First-principles data

CaNi$_4$O$_8$ in R$\bar{3}$m (-1.2% biaxial strain parallel to (0001)) was studied in DFT-LDA (remark: doubtful), where its D(E) averaged from about 0.4 eV below to about 0.4 eV above E$_F$ equals 0.526 states/eV per atom and its spin polarization P close to the Fermi level equals 33.00 %.
InAgO in Cmme was studied in DFT (PBE) (remark: doubtful: it relaxed to a cell whose proportions differ from the given one's by over 8%), where its D(E) averaged from about 0.4 eV below to about 0.4 eV above E$_F$ equals 0.129 states/eV per atom.
Cu$_2$SiO$_4$ in I4$_1$/amd was studied in DFT (PBE), where its D(E) averaged from about 0.4 eV below to about 0.4 eV above E$_F$ equals 0.175 states/eV per atom, its spin polarization P close to the Fermi level equals -7.44 % and its largest local magnetic moment (spin contribution) equals 0.604 μB.
Ta$_3$SnS$_8$ in Imm2 was studied in PBE+D3(BJ), where its D(E) averaged from about 0.4 eV below to about 0.4 eV above E$_F$ equals 0.498 states/eV per atom.
GaInNSb in P3m1 (pressure: 1.5 GPa) was studied in DFT-LDA, where its D(E) averaged from about 0.4 eV below to about 0.4 eV above E$_F$ equals 0.284 states/eV per atom.
AlSb in Immm was studied in DFT (PBE), where its D(E) averaged from about 0.4 eV below to about 0.4 eV above E$_F$ equals 0.335 states/eV per atom.
Pt$_2$Pd$_2$GeSi$_3$ in Pm (uniaxial strain ε = -1.5% along [001]) was studied in r2SCAN meta-GGA, where its D(E) averaged from about 0.4 eV below to about 0.4 eV above E$_F$ equals 0.237 states/eV per atom, its energy relative to the unstrained structure equals 1.946 meV per atom and its uniaxial stress σ (positive in tension) equals -2.621 GPa.
Within DFT (PBEsol), WMo$_5$N$_6$ in C2/m (uniaxial strain ε = +2% along [010]) is found to have a D(E) averaged from about 0.4 eV below to about 0.4 eV above E$_F$ of 0.468 states/eV per atom, an energy relative to the unstrained structure of 5.926 meV per atom and a uniaxial stress σ (positive in tension) of 9.399 GPa.
TaNb$_3$S$_8$ in P2/m (+2% biaxial strain parallel to (001)) was studied in vdW-DF-C09, where its D(E) averaged from about 0.4 eV below to about 0.4 eV above E$_F$ equals 0.523 states/eV per atom.
Within DFT-LDA, Nb$_2$W$_2$S$_7$Se in P3m1 (uniaxial strain ε = +3% along [1$\bar{1}$00]) (remark: doubtful) is found to have a D(E) averaged from about 0.4 eV below to about 0.4 eV above E$_F$ of 0.366 states/eV per atom.
Within rSCAN, KCoF$_3$ in P4/mmm (pressure: 1.5 GPa) is found to have a D(E) averaged from about 0.4 eV below to about 0.4 eV above E$_F$ of 0.693 states/eV per atom and a largest local magnetic moment (spin contribution) of 2.727 μB. Measurements on KCoF3 (P4/mmm) at ambient pressure find an ordered moment of 3.33 μB (powder, for Co, neutron diffraction).
InB2N3 in R32 was studied in r2SCAN+rVV10, where its D(E) averaged from about 0.4 eV below to about 0.4 eV above E$_F$ equals 0.255 states/eV per atom.